Computed values

| formula | space group | system | experimental value | theory | remark | result |
|---|---|---|---|---|---|---|
| Pt3Ge | I4/mcm | - | - | r2SCAN | - | volume 15.3 Å³/atom |
| Mg6SSeTe4 | P3m1 | +2.25% [0001]/[11-20] shear strain | - | PBEsol+D3 | - | hole mass (harmonic mean over directions) 0.552 m_e |
| CaMn2O5 | Pmmn | uniaxial strain ε = +1% along [001] | - | SevenNet-0 (machine-learned potential) | - | volume 10.9 Å³/atom |
| Ba3Pd2Cd2 | Immm | - | - | r2SCAN | - | density 6.201 g/cm³; mean distance to the nearest neighbour 3.080 Å; lattice constant a 4.568 Å; lattice constant b 4.706 Å; lattice constant c 21.17 Å; mean distance from the Cd site to its 3 nearest neighbours 2.851 Å |
| Na2YSbO4 | P2/m | - | - | PBEsol | - | mean distance from the Sb site to its 6 nearest neighbours 2.332 Å |
| LuNb2Al4 | I4/mmm | - | - | HSEsol | - | computed band gap 0.00 eV |
| Al2GeS | I-42d | external pressure of 6 GPa | - | HSE06 | - | electron effective mass 0.29 m_e |
| Fe2Rh3Pt2Ni | Amm2 | - | - | r2SCAN | - | density of states within about 0.2 eV of the Fermi level 1.071 states/eV per atom; spin polarisation near the Fermi level -14.16 %; largest spin moment on one atom 3.151 μB |
| Zr5Fe | C2/m | - | - | SG4 | - | computed band gap 0.00 eV |
| Co5Hg | Cmmm | - | - | MACE-MPA-0 (machine-learned potential) | without LO-TO splitting | highest zone-center phonon 220 cm-1 |
| Mg3Nb6O11 | P-3m1 | +0.75% (10-10) biaxial strain | unstrained Mg3Nb6O11 (P-3m1): volume = 11.80 Å³/atom (diffraction) | r2SCAN | - | volume 11.9 Å³/atom |
| cubic Laves phase yttrium dialuminide | - | - | - | rSCAN | doubtful | density of states within about 0.2 eV of the Fermi level 0.575 states/eV per atom |
| MgHg2Zn3Se6 | Cm | - | - | PBEsol | - | formation energy -0.57 eV/atom |
| Ga6PAs5 | C2 | uniaxial strain ε = +3% along [100] | - | GLLB-SC | - | electron effective mass 0.05 m_e |
| GaB4P5 | R3m | - | - | MS-B86bl | - | density of states within about 0.2 eV of the Fermi level 0.069 states/eV per atom |
| In4AlN3As2 | Cm | +2% uniaxial strain along [010] | - | HSE06 | - | volume 18.5 Å³/atom |